r²SCAN shifted to the HSE06 gap predicts that rhombohedral AgHgF3 (R3c, rhombohedral) has a refractive index at 589 nm (across c) of 2.08 and a refractive index at 589 nm (along c) of 2.00.
r²SCAN gives orthorhombic ZrZn5 (Cmmm, orthorhombic) a unscreened plasma energy of free electrons of 5.48 eV, a least unscreened plasma energy over polarisations of 5.13 eV, a lowest plasmon of 13.95 eV, a sunlight absorbed by an opaque piece of 42 %, a daylight through a 10 nm film of 27 % and a width of hyperbolic range of 0.00 eV.
r²SCAN gives orthorhombic BaEuAu2 (Pmn21, orthorhombic) a sizes of spin moments (with spin-orbit coupling, Eu) of 6.80 μB.
r²SCAN+U+rVV10 predicts that belloite (Cu(OH)Cl) has a volume of 12.6 Å³/atom. Experiment gives it a volume of 12.85 Å³/atom (diffraction).